Computed values

hexagonal chromium monosilicide in P6₃/mmc (antiferromagnetic order between adjacent (11-20) planes) was studied in PBE, where its volume equals 16.8 Å³ per atom. Experimentally, CrSi (P213) has a volume of 12.33 Å³/atom (diffraction). orthorhombic Na₂CuP in Cmcm (ε_[100] = +1.2%, uniaxial) was studied in PET-MAD-S 1.6 (machine-learned potential), where its volume equals 19.5 Å³ per atom. Experiment gives unstrained Na2CuP (Cmcm) a volume of 20.05 Å³/atom (diffraction). tetragonal KLiSe in P4/nmm was studied in PBE, where its volume equals 25.0 Å³ per atom. In experiments on it, the volume is 24.62 Å³/atom (diffraction). Within PBEsol, cubic BaSnO3 in Pm-3m is found to have a volume of 14.7 Å³ per atom. In experiments on it, the volume is 13.87 Å³/atom (diffraction). Within PET-OMat-S (machine-learned potential), orthorhombic ordered TaSi₀.₅Ge₀.₅ in Pmmm is found to have a volume of 16.5 Å³ per atom. monoclinic ZrPtSe₄ in P2/m (ε_[100] = +1.5%, uniaxial) was studied in PBE+D3(BJ), where its volume equals 22.4 Å³ per atom. Within SevenNet-0 (machine-learned potential), trigonal ZrTiMo₄N₆ in P-3m1 is found to have a volume of 10.6 Å³ per atom. monoclinic ordered W₀.₂₅Mo₀.₇₅O₃ in Pm ((001) in-plane biaxial strain of +2.4%) was studied in r2SCAN+rVV10, where its volume equals 12.5 Å³ per atom. In3CuSn in Cm was studied in PBEsol, where its volume equals 22.7 Å³ per atom. tetragonal nickel(II) sulfide in P4₂/mmc was studied in PBEsol, where its volume equals 15.3 Å³ per atom. When NiS (R3m) is measured, the volume is 14.02 Å³/atom (diffraction). Within SevenNet-l3i5+D3(BJ) (machine-learned potential), monoclinic HfSnS₄ in P2/m ((100) in-plane biaxial strain of -1.5%) is found to have a volume of 21.7 Å³ per atom. cubic Rb₂VNbO₆ in Fm-3m was studied in PBEsol, where its volume equals 12.2 Å³ per atom. Within PET-OMat-S (machine-learned potential), rhombohedral LiZn in R-3m (pressurized to 1.5 GPa) is found to have a volume of 14.7 Å³ per atom. In the lab, LiZn (Fd-3m) at ambient pressure shows a volume of 15.14 Å³/atom (diffraction). Within PET-MAD-S 1.6 (machine-learned potential), tetragonal barium diselenide in I4/mmm is found to have a volume of 33.2 Å³ per atom. In the lab, BaSe2 (C2/c) shows a volume of 33.10 Å³/atom (diffraction). tetragonal Tl₂SbBi in P4/mmm was studied in LDA, where its volume equals 28.7 Å³ per atom. Within PBEsol, ZrCrN2 in P4/mmm (+1.5% biaxial strain in the (001) plane) is found to have a volume of 10.8 Å³ per atom. Within SevenNet-l3i5 (machine-learned potential), tetragonal BaPdO₂ in P4/mmm is found to have a volume of 16.7 Å³ per atom. Within CHGNet 0.3.0 (machine-learned potential), theta-tantalum nitride in P-6m2 ((0001) in-plane biaxial strain of +1%) is found to have a volume of 11.0 Å³ per atom. Experiment gives unstrained TaN (P-6m2) a volume of 10.78 Å³/atom (diffraction). Within revPBE, Ca2AgSn in Amm2 (+1.2% biaxial strain in the (100) plane) is found to have a volume of 29.8 Å³ per atom. Within LDA, Cd6Se5Te in R3 (+2% uniaxial strain along [0001]) is found to have a volume of 28.4 Å³ per atom. stannite copper zinc germanium selenide in I-42m was studied in LDA, where its volume equals 20.7 Å³ per atom. Measurements on it find a volume of 21.73 Å³/atom (diffraction). Within SevenNet-l3i5+D3(BJ) (machine-learned potential), berndtite (tin disulfide) in P-3m1 (ε_[11-20] = -2%, uniaxial) is found to have a volume of 22.4 Å³ per atom. Within r2SCAN, hcp Ag in P63/mmc (-0.75% biaxial strain in the (11-20) plane) is found to have a volume of 17.2 Å³ per atom. Experiment gives unstrained Ag (P63/mmc) a volume of 17.81 Å³/atom (diffraction). Ag2In2Sb in Cm was studied in PET-OMAD-S (machine-learned potential), where its volume equals 21.9 Å³ per atom.